DFT results

| Compound | Symmetry | Theory | Shear modulus G [GPa] | Young's modulus [GPa] | experiment |
|---|---|---|---|---|---|
| PrMg2Ni | Cmcm | r²SCAN | 26 | 66 | - |
| Zr5H8 | I4/m | GGA-PBEsol | 24 | 68 | - |
| Cs2AgNbTe4 | Fddd | r²SCAN+rVV10 | 5 | 14 | - |
| Zn5Se4S | I-4 | r²SCAN+rVV10 | 31 | 81 | - |
| KInTe2 | I4/mcm | r²SCAN+rVV10 | 14 | 35 | - |
| Cs2Te2 | Pbam | r²SCAN | 8 | 20 | - |
| alpha-MnTe | P6_3/mmc | r²SCAN | 25 | 65 | MnTe (F-43m): Young's modulus = 34 GPa (film, nanoindentation on the) |
| BaAlF5 | P2_12_12_1 | r²SCAN | 28 | 70 | - |